MgZn3O4 (Cc) was studied in LC-ωPBE, where its calculated widest gap near the Fermi level equals 8.423 eV and its calculated gap between filled and empty levels equals 8.423 eV. Experimentally, MgZn3O4 (alloy, P63mc) has a band gap of 3.83 eV (film, optical absorption).

Substitutional Si on the Al site (SiAl) (next to 1 As and 3 P) in Al3 As1 B2 P4 (Cm, no. 8) (1/21 substitution) was studied in DFT (PBEsol) (remark: doubtful: it relaxed to a cell whose proportions differ from the given one's by over 8%), where its calculated widest gap near the Fermi level equals 0.355 eV and its calculated gap between filled and empty levels equals 0.000 eV.

Within HSE06 hybrid DFT, Ge1 Si1 Sn2 (I212121, no. 24) is found to have a calculated widest gap near the Fermi level of 0.315 eV and a calculated gap between filled and empty levels of 0.315 eV.

Within r2SCAN-L, substitutional Ru on the Nb site (RuNb) in Li1 Nb1 O2 (P63/mmc, no. 194) (1/8 substitution) is found to have a calculated widest gap near the Fermi level of 0.828 eV and a calculated gap between filled and empty levels of 0.000 eV.

zinc-blende GaAs was studied in HSE06 hybrid DFT, where its calculated widest gap near the Fermi level equals 1.372 eV and its calculated gap between filled and empty levels equals 1.372 eV. As measured, it has a band gap of 1.43 eV (bulk).

Within HSE06 hybrid DFT, substitutional Mg on the Ca site (MgCa) in Ca1 O4 Ru1 (I41/amd, no. 141) (1/6 substitution) is found to have a calculated widest gap near the Fermi level of 2.300 eV, a calculated gap between filled and empty levels of 2.300 eV, a net spin moment of the cell of 0.000 μB and a largest spin moment on one atom of 0.928 μB.

Within HSE06 hybrid DFT, Br1 Cs1 Ge1 I2 (P1, no. 1) is found to have a calculated widest gap near the Fermi level of 1.464 eV and a calculated gap between filled and empty levels of 1.464 eV.

Li2 O6 Si1 Te1 (R3, no. 146) was studied in DD-RSH-CAM, where its calculated widest gap near the Fermi level equals 7.952 eV and its calculated gap between filled and empty levels equals 7.952 eV.

Within HSE06 hybrid DFT, substitutional Sn on the Ti site (SnTi) (site 2 of 3) in Li2 O13 Ti6 (C2/m, no. 12) (1/12 substitution) (remark: doubtful: the cell isn't fully relaxed) is found to have a calculated widest gap near the Fermi level of 4.565 eV and a calculated gap between filled and empty levels of 4.565 eV. In the lab, undoped Li2 O13 Ti6 (C2/m) shows a band gap of 3.52 eV (powder).

Within HSE12s, Hf4 S1 Se7 (P3m1, no. 156) is found to have a calculated widest gap near the Fermi level of 1.123 eV and a calculated gap between filled and empty levels of 1.123 eV.

Within HSE06 hybrid DFT, a K atom occupying a Rb lattice site in tetragonal CsRbOsO4 (I-4, no. 82) (1 in 4) is found to have a calculated widest gap near the Fermi level of 2.715 eV and a calculated gap between filled and empty levels of 2.715 eV.

Substitutional Sb on the Si site (SbSi) in titanite-type CaAlSiO4F (1/4 substitution) was studied in HSE06 hybrid DFT, where its calculated widest gap near the Fermi level equals 2.976 eV, its calculated gap between filled and empty levels equals 1.699 eV, its net spin moment of the cell equals 1 μB and its largest spin moment on one atom equals 0.216 μB.